compound & symmetry & system & method & volume [Å3/atom] & experimental value \\
\hline
In$_2$ZnPdIr$_2$Zr$_3$ & Amm2 & - & r2SCAN & 18.5 & - \\
perovskite TaKO$_3$ & - & - & vdW-DF3-opt1 & 12.7 & volume = 12.69 Å³/atom (298 K, diffraction) \\
Ti5Fe4Ni & P4/mmm & - & r2SCAN+rVV10 & 12.7 & - \\
KGeVCl$_6$ & C2 & parallel spin alignment & PBEsol & 27.5 & - \\
AlCu$_2$Ti & P6$_3$/mmc & (0001) in-plane biaxial strain of -1.5% & PBEsol & 13.4 & unstrained AlCu2Ti (Fm-3m): volume = 13.66 Å³/atom (diffraction) \\
SmSF & P4/nmm & pressurized to 8 GPa & MACE-MPA-0 (machine-learned potential) & 16.5 & SmSF (P4/nmm) at ambient pressure: volume = 17.29 Å³/atom (diffraction) \\
MoP$_2$ & Cmc2$_1$ & pressurized to 12 GPa & r2SCAN+rVV10 & 13.8 & - \\
CoZr$_2$Ge & P2$_1$/m & (010) in-plane biaxial strain of +0.5% & PET-OMat-S (machine-learned potential) & 18.0 & - \\